DFT results

When tetragonal Cs2PbCl2At2 in I4/mmm, tetragonal (+2% axial strain in the [110] direction) is calculated with PET-MAD-S 1.6 (machine-learned potential), the cell volume per atom is 46.2 A^3/atom.
When tetragonal Ag4CuAu3Bi4 in I-42m, tetragonal (keeping the Ag4CuAu3Sb4 lattice) is calculated with PBEsol+D3, the DOS near E_F (about ±0.4 eV) is 0.299 states/eV per atom.
When hexagonal Ba3NBi in P6_3/mmc, hexagonal is calculated with r²SCAN+SOC, the cell volume per atom is 34.4 A^3/atom.
We ran WC on CuPt-ordered GaAlAs2 (at 2 GPa) and found that its cell volume per atom is 22.5 A^3/atom.
When wurtzite InP in P6_3mc, hexagonal (ε = +1.5% along [1-100], all other strain components zero) is calculated with GFN1-xTB (tight binding) (remark: without LO-TO splitting), the maximum zone-center phonon frequency (no LO-TO splitting) is 329 cm^-1. As measured, unstrained InP (zinc blende (B3), F-43m) has a highest zone-centre phonon of 306.9 cm⁻¹ (confocal micro-Raman).
When hexagonal VSe in P6_3/mmc, hexagonal (+1% axial strain in the [0001] direction) is calculated with MACE-MPA-0 (machine-learned potential) (remark: not the ground state; without LO-TO splitting), the maximum zone-center phonon frequency (no LO-TO splitting) is 203 cm^-1.
When trigonal Ba3SSe2 in P-3m1, trigonal is calculated with PET-OMAD-S (machine-learned potential), the C44 is 30.87 GPa, the Voigt-Reuss-Hill Poisson ratio ν_VRH is 0.271, the isotropic aggregate V_P is 3.751 km/s, the speed of sound (shear waves, polycrystal) is 2.102 km/s and the θ_D from elastic constants is 214.8 K.
We ran PET-OMat-S (machine-learned potential) on Ba2AgAuP2 in P-6m2 and found that its ΔH_f is -0.81 eV atom⁻¹.